Cu2MgSiS4 in Pmn21
functional: r2SCAN+U
computed E_gap: 2.70 eV
experiment: band gap = 3.2 eV (powder, UV/Vis/NIR diffuse reflectance)

RbSm2CuSe4 in Cmcm
functional: HSE06 hybrid DFT
remark: 4f levels left out
computed E_gap: 1.70 eV

rock-salt InN in Fm-3m
functional: HSE06 hybrid DFT
computed E_gap: 0.96 eV
experiment: InN (P63mc): band gap = 0.69 eV

ErOI in P4/nmm
functional: HSE06+D3
remark: 4f levels left out
computed E_gap: 4.33 eV

Cs4Sb2O5 in Cm, #8
functional: HSE06 hybrid DFT
computed E_gap: 3.80 eV

LuYO2(O2) in Cm, #8
functional: an optimally tuned hybrid with spin-orbit coupling
computed E_gap: 7.11 eV

BiMg2FeO6 in R3, #146
functional: HSE06 hybrid DFT
computed E_gap: 2.51 eV

In2SnTe in I-42d, #122
functional: HSE06 hybrid DFT
computed E_gap: 0.32 eV

Cu2CdSiS4 in I-42m
functional: HSE06 hybrid DFT
computed E_gap: 2.31 eV
experiment: Cu2CdSiS4 (wurtz-stannite, Pmn21): band gap = 2.45 eV (300 K, indirect)

Na3GeTaSi3O12 in Ia-3
functional: DD-RSH-CAM with spin-orbit coupling
computed E_gap: 7.35 eV

WBe2 in Fd-3m
functional: r2SCAN meta-GGA
computed E_gap: 0.00 eV

Y2Mo2Si2C in C2/m, #12
functional: r2SCAN meta-GGA
computed E_gap: 0.00 eV